First-principles data

Y2N (I4_1/amd, no. 141) was studied in PET-OMat-S (machine-learned potential), where its lowest optical phonon at the zone centre (negative if imaginary) equals 124.7 cm⁻¹.
Within PBEsol+D3(BJ), I4BrCl (P1, no. 1) is found to have a volume of 34.8 Å³ per atom.
Within CHGNet 0.3.0+D3(BJ) (machine-learned potential), beta-ZrNBr (remark: without LO-TO splitting) is found to have a highest zone-center phonon frequency of 411 cm⁻¹.
TiMoCu (P4/nmm) was studied in DFT-PBEsol, where its bulk modulus equals 188 GPa.
Sc4SSe3Te2 (R3m) was studied in rVV10, where its bulk modulus equals 36 GPa.
Within DFT (LDA), PdAs2 (C2/c, no. 15) is found to have a bulk modulus of 97 GPa.
KHF2 (R-3m, no. 166) was studied in vdW-DF2 (remark: without LO-TO splitting), where its highest zone-center phonon frequency equals 1375 cm⁻¹. Experimentally, KHF2 (I4/mcm) has a highest zone-centre phonon of 1450 cm⁻¹ (infrared absorption between 90 and 293 K).
RbCd2BO3BrCl (R3, no. 146) was studied in GAM (remark: doubtful: it includes the strain energy of another functional's geometry), where its energy of mixing from RbCd2BO3Br2 and RbCd2BO3Cl2 in the R32 structure equals -0.556 meV/atom.
K2PdF3Br (Amm2, no. 38) was studied in DD-RSH-CAM, where its calculated smallest direct gap equals 5.228 eV.
Within WC, Sr2CdO3 (P-3m1, no. 164) is found to have a calculated smallest direct gap of 2.309 eV.
MnAg2AuS4 (I-42m, no. 121) (+0.5% biaxial strain in the (001) plane) was studied in r2SCAN+rVV10, where its net magnetic moment equals 0.27 μB per atom.
NbRh5 (Cmmm) was studied in DFT-r2SCAN, where its calculated band gap equals 0.00 eV.
Within DFT-PBEsol, Hf2NbN2 (R-3m, no. 166) is found to have a volume of 13.2 Å³ per atom.
Within DFT-r2SCAN, Pb4HgS3Se2 (R3m, no. 160) is found to have a volume of 26.6 Å³ per atom.
CdBiO2Cl (P21/m) was studied in DFT-r2SCAN, where its mean distance from the Bi site to its 4 nearest neighbours equals 2.210 Å.
ScPd2Zn (P4/mmm, no. 123) was studied in DFT-PBEsol, where its resistivity times mean free path, ρλ (mean over directions) equals 11.87 10⁻¹⁶ Ω m², its resistivity times mean free path, ρλ (in the basal plane) equals 18.53 10⁻¹⁶ Ω m², its resistivity times mean free path, ρλ (along c) equals 6.900 10⁻¹⁶ Ω m², its Poisson's ratio (Hill average) equals 0.382, its longitudinal speed of sound in a polycrystal equals 4.651 km/s and its transverse speed of sound in a polycrystal equals 2.030 km/s.